| Formula | Space group | Case | Theory | Remark | Result | experiment |
|---|---|---|---|---|---|---|
| Ba2PbZr3O9 | P4/mmm | at 5 GPa | PET-MAD-S 1.6 (machine-learned potential) | - | average volume per atom 14.3 A^3/atom | - |
| Bi1 Ca3 N1 | Pm$\bar{3}$m, cubic | at the lattice parameters of Sr$_3$NBi | HSEsol | - | computed E$_{gap}$ 0.63 eV | - |
| Sc3GaAlN5 | R3m | - | r2SCAN+rVV10 | - | average volume per atom 10.3 A^3/atom | - |
| Nb1 S2 Se2 W1 | - | free-standing 2D crystal, under an in-plane biaxial strain of -1.6% | GFN1-xTB (tight binding) | - | density of states N(E) averaged over approximately E$_F$ ± 0.2 eV 0.702 states/eV per atom; E(ε) − E(0) 4.257 meV per atom; mean in-plane 2D stress (positive = tensile) -1.576 N/m | - |
| C3 N1 Ti4 | Pm$\bar{3}$m, cubic | - | DFT-PBE | - | computed E$_{gap}$ 0.00 eV | - |
| B1 C3 V6 | Amm2, orthorhombic | - | DFT (LDA) | - | formation energy per atom -0.57 eV atom⁻¹ | - |
| ordered Sn$_{0.5}$Ge$_{0.5}$ | P6$_3$mc, hexagonal | - | DFT-PBE | - | average volume per atom 30.0 A^3/atom | - |
| ordered Ta$_{0.5}$Nb$_{0.5}$C | P$\bar{6}$m2, hexagonal | - | PET-OMAD-S (machine-learned potential) | - | elastic stiffness coefficient c$_{44}$ 127.0 GPa | - |
| Ge1 N2 O1 Si1 | Cc, monoclinic | - | DFT-PBE | - | computed E$_g$^dir 3.907 eV | - |
| ordered In$_{0.5}$Ga$_{0.5}$S | P$\bar{6}$m2, hexagonal | under 0.5 GPa | PET-MAD-S 1.6+D3(BJ) (machine-learned potential) | - | average volume per atom 23.5 A^3/atom | - |
| Cu1 Gd4 Li1 O7 | C2/m, monoclinic | - | PBE+U | - | formation energy per atom -3.25 eV atom⁻¹ | - |
| Co1 W5 | Cmmm, orthorhombic | under 5 GPa | EAM (force field) | - | average volume per atom 15.1 A^3/atom | - |
| YAlO$_3$ (yttrium orthoaluminate) | Imma, orthorhombic | ε = +1.5% along [001], all other strain components zero | DFT-PBE | - | computed E$_g$^dir 4.290 eV | - |
| Al2 Bi1 La1 O6 | R32, rhombohedral | under biaxial strain of -3% in the (0001) plane | DFT-PBE | - | cell parameter a 5.261 Å; c lattice constant 13.37 Å; crystallographic density D$_x$ 7.737 g/cc; ⟨d$_{NN}$⟩ 1.998 Å; minimum distance from O to its nearest neighbors 1.893 Å; longest O bond length in the first coordination shell 1.902 Å | - |
| C1 Si1 Sn2 | P3m1, trigonal | +1.2% axial strain in the [0001] direction | PET-OMat-S (machine-learned potential) | - | E(ε) − E(0) 1.066 meV per atom; σ$_{uniaxial}$ (tensile > 0) 1.371 GPa | - |
| Zn2Sn2P3As | C2 | - | PET-MAD-S 1.6 (machine-learned potential) | without LO-TO splitting | highest-frequency Γ mode without LO–TO splitting 332 cm^-1 | - |
| hcp silver | - | - | GFN1-xTB (tight binding) | - | average volume per atom 18.9 A^3/atom | volume 17.81 Å³/atom (diffraction) |
| As1 Ni6 P3 Sc1 | P$\bar{6}$m2, hexagonal | - | DFT-PBE | - | average volume per atom 12.6 A^3/atom | - |
| O4 Ru1 V1 | Cmmm, orthorhombic | ε = +2.4% along [001], all other strain components zero | DFT-PBE | - | ⟨d$_{NN}$⟩ 1.937 Å; minimum distance from V to its nearest neighbors 1.923 Å; longest V bond length in the first coordination shell 1.927 Å | - |
| ordered HgS$_{0.5}$Se$_{0.5}$ | P3m1, trigonal | +2% axial strain in the [0001] direction | PBE0 | - | computed E$_{gap}$ 0.52 eV | - |
| YGa2AlN4 | Pm | -2.4% biaxial strain in the (001) plane | DFT (LDA) | - | average volume per atom 12.0 A^3/atom | - |
| cubic strontium titanate | - | ε = +2.4% along [110], all other strain components zero | DFT-PBEsol | - | CBM effective mass 0.55 m_0 | SrTiO3 (Pm-3m): electron mass 1.5 mₑ (a cyclotron mass, at a low temperature, by quantum oscillations, on electron-doped single crystals) |
| ordered Hf$_{0.5}$Ti$_{0.5}$O$_2$ | P$\bar{4}$m2, tetragonal | - | DFT-r2SCAN | - | formation energy per atom -3.51 eV atom⁻¹ | HfTiO4 (orthorhombic alpha-PbO2 type, disordered, Pbcn): formation enthalpy -2034 kJ/mol (powder, 298 K, oxide-melt solution calorimetry with tabulated oxide enthalpies) |
| Cu1 F8 Sb1 Sn2 | P4mm, tetragonal | - | DFT-PBE | doubtful: it includes the strain energy of another functional's geometry | formation energy per atom -1.89 eV atom⁻¹ | - |